HSE run on LiI (lithium iodide) (space group P6_3mc) finished: calculated bandgap = 5.40 eV; vs expt.: LiI (P63mc): optical gap = 6.12 eV (film, exciton spectrum)
GGA-PBEsol run on AlB2-type yttrium disilicide, under uniaxial strain of +1.6% in the [0001] direction finished: DOS within ~0.2 eV of EF = 0.578 states/eV per atom, ⟨vF⟩ = 6.996 10⁵ m/s, uniaxial stress σ (positive in tension) = 1.806 GPa
r²SCAN+D3(BJ) run on GaPOSeS2 (space group P1) (remark: doubtful: it includes the strain energy of another functional's geometry) finished: mixing energy relative to GaPOS3 and GaPOSe3 in the P1 structure = 0.066 meV atom⁻¹
HSE run on GaIrRuV (space group F-43m), at 3 GPa finished: lowest zone-centre optic mode frequency (negative when imaginary) = 203.6 cm-1
evGW0@r²SCAN run on MoSTe (space group R3m), -1% (0001) biaxial strain finished: calculated bandgap = 0.93 eV
r²SCAN run on RbK3F8 (space group Immm) finished: ω_max(Γ) of the simulation cell = 427.7 cm-1
r²SCAN run on BiZr2NaTe2 (space group R-3m) (remark: without LO-TO splitting) finished: highest-frequency Γ mode without LO–TO splitting = 191 cm-1
r²SCAN run on NaKAuP (space group Ama2) finished: mean atomic volume = 25.1 Å³/atom
PBEsol on HSE06 bands + spin-orbit coupling run on AlB2P2Sb (space group P3m1) finished: orientation-averaged electron mobility at 300 K = 236.7 cm2/V·s, μe,ab (300 K) = 240.8 cm2/V·s, c-axis electron mobility at 300 K = 228.6 cm2/V·s, hole mobility at 300 K averaged over x, y and z = 964.1 cm2/V·s, basal-plane hole mobility at 300 K = 1346 cm2/V·s, μh (∥ c, 300 K) = 200.6 cm2/V·s
vdW-DF2 run on Cs3SO4Br (space group P-43m) finished: lowest zone-centre optic mode frequency (negative when imaginary) = -25.04 cm-1
rVV10 run on Hf5S3Se5Te2 (space group P3m1), +4.5% biaxial strain in the (0001) plane finished: strain energy = 35.13 meV atom⁻¹, average in-plane normal stress (+ tensile, − compressive) = 4.631 GPa
PET-OMat-S (machine-learned potential) run on Cd3Hg2S4Se (space group R3m) finished: bulk modulus K = 50 GPa